First-principles data

crystal & space group & theory & electronic permittivity by r2SCAN & experimental value \\
\hline
SnGa$_2$ZnN$_4$ & Pmn2$_1$, no. 31 & DFT-r2SCAN & 6.18 & - \\
Zn2AlPN4 & I-4 & DFT-r2SCAN & 4.83 & - \\
BiAuBa$_2$ & Fm$\bar{3}$m, no. 225 & DFT-r2SCAN & 17.37 & - \\
beryllium molybdate (BeMoO$_4$) & I$\bar{4}$, no. 82 & DFT-r2SCAN & 2.70 & - \\
TlSbSi$_2$S$_6$ & C2/c, no. 15 & DFT-r2SCAN & 4.95 & - \\
Cu$_3$LiS$_2$ & Pn$\bar{3}$m, no. 224 & DFT-r2SCAN & 11.93 & - \\
rhombohedral perovskite lanthanum aluminate & - & DFT-r2SCAN & 4.40 & electronic permittivity = 4.51 (perovskite, single crystal, FTIR reflectivity with factorized TO-LO fit) \\
HgAl2F6 & Fd-3m & DFT-r2SCAN & 2.59 & - \\
Li2HgGeO4 & Pmn21 & DFT-r2SCAN & 3.90 & - \\
Hf$_2$PbBaO$_6$ & R3, no. 146 & DFT-r2SCAN & 4.90 & - \\
AlCaLi$_2$NaSiN$_4$ & Pc, no. 7 & DFT-r2SCAN & 4.31 & - \\
gallium oxide (Ga$_2$O$_3$) & R$\bar{3}$m, no. 166 & DFT-r2SCAN & 3.73 & Ga2O3 (β, C2/m): electronic permittivity = 3.57 \\
Zn$_7$BiO$_3$F$_{13}$ & P2$_1$/m, no. 11 & DFT-r2SCAN & 3.12 & - \\
Lu8Nb8O31 & P1 & DFT-r2SCAN & 5.05 & - \\
Hg$_2$K$_{12}$AsTe$_5$ & R$\bar{3}$m, no. 166 & DFT-r2SCAN & 4.08 & - \\
AlSr$_3$LiSb$_2$Se$_2$ & P2$_1$/c, no. 14 & DFT-r2SCAN & 6.79 & - \\
NaSn2I3Br2 & Cmcm & DFT-r2SCAN & 5.79 & - \\
AlInN$_2$ & Pna2$_1$, no. 33 & DFT-r2SCAN & 5.49 & - \\
SrY2Te4 & I-42d & DFT-r2SCAN & 9.67 & - \\
SrAg2SiSe4 & I222 & DFT-r2SCAN & 6.83 & - \\
LiAl2TaW2N6 & C2221 & DFT-r2SCAN & 10.42 & - \\
clinopyroxene ZnSiO3 & C2/c & DFT-r2SCAN & 3.05 & - \\
LiBa2BiSe & P63/mmc & DFT-r2SCAN & 7.09 & - \\
AgCuGaBS4 & I-4 & DFT-r2SCAN & 7.22 & - \\